Simulation summary

| Formula | Symmetry | Method | Atomic volume [Å³/atom] | experimental value |
|---|---|---|---|---|
| CsNiF3 | R-3m | r2SCAN+U | 16 | CsNiF3 (P63/mmc): volume 17.60 Å³/atom (diffraction) |